First-principles data

## iodine monobromide (IBr) (space group P2₁/c)
HSE06+D3(BJ) results
remark: doubtful: it relaxed to a cell whose proportions differ from the given one's by over 8%
calculated smallest direct gap: 2.760 eV

## Cu₃CsSSe (space group P3m1)
DFT-LDA results
energy of formation: -0.5 eV per atom

## Zn₂HgS₃ (space group Imm2)
vdW-DF3-opt2 results
calculated smallest direct gap: 0.803 eV

## Cd₂SiTe₄ (space group I4̄2m)
r²SCAN+D4 results
remark: without LO-TO splitting
top optical phonon: 363 cm⁻¹

## ZrNi2Si2 (space group I4/mmm), +1.5% uniaxial strain along [001]
HSE06 hybrid DFT results
calculated band gap: 0.0 eV

## LiScAgAl (space group F-43m)
DFT-LDA results
volume: 16 Å³ per atom

## Cu₂NaKSe₂ (space group P3̄m1), biaxially strained by -3% in the (0001) plane
r2SCAN meta-GGA results
lowest optical phonon at the zone centre (negative if imaginary): 51.53 cm⁻¹

## rhombohedral perovskite CuLaO₃, biaxially strained by -0.5% in the (101̄0) plane
PET-OMAD-S (machine-learned potential) results
energy relative to the unstrained cell: 0.326 meV/atom
mean in-plane stress, positive in tension: -0.967 GPa

## manganese (Mn) (space group R3̄m), at 15 gigapascals
DFT-LDA results
volume: 10 Å³ per atom
lab value: Mn (I-43m) at ambient pressure: volume 12.20 Å³/atom (diffraction)

## In₂Ga₂P₃Bi (space group R3m)
HSE06 hybrid DFT results
remark: doubtful: it includes the strain energy of another functional's geometry
energy of formation: -0.2 eV per atom

## Ag₂Cs₃Cl₂Br₃ (space group I4/mmm), [110] axis strained uniaxially by +1%
r2SCAN meta-GGA results
energy relative to the unstrained cell: 0.375 meV/atom
uniaxial stress, positive in tension: 0.317 GPa

## AlIn₃S₆ (space group Cm), [100]–[010] shear strain: +1.2%
r²SCAN+D3(BJ) results
remark: doubtful: the cells may differ in a second way, such as a distortion that only some of them made, so their differences needn't come from the stated change
lowest optical phonon at the zone centre (negative if imaginary): 20.81 cm⁻¹